[DFT (PBEsol)] Al2AsSb (space group P3m1): atomic volume = 25.9 A^3/atom
[HSE06+D3(BJ)] HfSn2Te6 (space group P-3m1), +1% biaxial strain in the (0001) plane: theoretical energy gap = 0.00 eV
[PBEsol+DMFT] manganese metasilicate (MnSiO3) (space group R-3, no. 148), -0.8% (0001) biaxial strain: largest long-lived d-shell local moment in the paramagnetic state = 4.841 Bohr magnetons, max. d-shell μ_inst = 4.856 Bohr magnetons
[TASK] potassium silver tin chloride (KAgSnCl6) (space group P312, no. 149) (remark: doubtful): hole conductivity effective mass (directional harmonic mean) = 4.990 m_e
[r2SCAN meta-GGA] intermetallic MgGa5 (space group P-62m, no. 189): atomic volume = 18.2 A^3/atom
[DFT (PBEsol)] intermetallic LiTiPtGa (space group F-43m, no. 216) (remark: doubtful): hole conductivity effective mass (directional harmonic mean) = 1.063 m_e
[DFT (PBEsol)] InGa3P3Sb (space group P3m1, no. 156): GH = 36.43 GPa, VRH-averaged elastic modulus E = 92.62 GPa, c11 = 116.6 GPa, c12 = 47.04 GPa, c13 = 33.06 GPa, c33 = 149.0 GPa
[rev-vdW-DF2] boron monoselenide (BSe) (space group R-3m, no. 166), constrained to the BS lattice: theoretical minimum direct energy gap = 3.400 eV
[evGW@r2SCAN] In2GaP3 (space group I-4m2), at 4 GPa: theoretical minimum direct energy gap = 2.095 eV
[PBEsol+DMFT] barium strontium niobium oxide (BaSrNb2O6) (space group Fm-3m, no. 225), pressure: 5 GPa: largest long-lived d-shell local moment in the paramagnetic state = 0.171 Bohr magnetons, max. d-shell μ_inst = 1.486 Bohr magnetons, quasi-particle mass in units of the bare band mass = 1.213
[r2SCAN meta-GGA] silver indium gallium fluoride (AgIn2GaF6) (space group P-3m1, no. 164) (remark: doubtful): hole conductivity effective mass (directional harmonic mean) = 1.668 m_e
[BEEF-vdW] intermetallic SrHfIrAl (space group F-43m, no. 216): atomic volume = 19.6 A^3/atom
[r2SCAN meta-GGA] B3NP2 (space group Imm2, no. 44), +2.4% [001] uniaxial strain: longest center-to-vertex distance in the P coordination polyhedron = 1.975 Å, mean ε_trans = -0.410 %
[DFT-LDA] tin cadmium selenide (SnCdSe2) (space group Pmmn, no. 59): atomic volume = 26.7 A^3/atom
[r2SCAN+SOC] SiGe7 (space group P-4m2): theoretical energy gap = 0.41 eV
[DFT-LDA] FeV (space group Pm-3m), -2% biaxial strain in the (001) plane: atomic volume = 11.0 A^3/atom; vs experiment: unstrained FeV (Pm-3m): volume 12.32 Å³/atom (diffraction)
[rVV10] ytterbium oxychloride (YbOCl) (space group R-3m, no. 166) (remark: 4f levels left out): electronic density of states near the Fermi level (within about 0.2 eV) = 3.995 states/eV per atom
[MACE-MPA-0 (machine-learned potential)] yttrium aluminum phosphide (YAlP2) (space group P3m1, no. 156) (remark: without LO-TO splitting): highest-frequency Γ mode without LO–TO splitting = 365 cm^-1
[DFT (PBEsol)] zinc-blende magnesium telluride: isotropic average of the lattice thermal conductivity tensor at room temperature = 10.87 W m-1 K-1, Tr(κL)/3 at room temperature with zero isotopic mass variance = 11.21 W m-1 K-1
[rVV10] MgBiSbF12 (space group P1, no. 1), -1.5% (001) biaxial strain: wavenumber of the lowest-lying optical phonon at the Brillouin zone centre (negative if imaginary) = 70.63 cm^-1
[HSE06+D3(BJ)] SnZr3SSe7 (space group P3m1, no. 156): heat of formation = -1.31 eV/atom
[r2SCANh] RbTaF6 (space group Fm-3m): theoretical minimum direct energy gap = 8.290 eV
[r2SCAN meta-GGA] beryllium copper gallium sulfide (BeCuGaS3) (space group Cm, no. 8) (remark: without LO-TO splitting): highest-frequency Γ mode without LO–TO splitting = 576 cm^-1
[PET-OMat-S (machine-learned potential)] scandium aluminum nitride (ScAl2N3) (space group I-4m2, no. 119), -0.75% [100] uniaxial strain: isotropic average of the lattice thermal conductivity tensor at room temperature = 93.12 W m-1 K-1, lattice thermal conductivity perpendicular to the c axis at room temperature = 113.8 W m-1 K-1, Tr(κL)/3 at room temperature with zero isotopic mass variance = 93.20 W m-1 K-1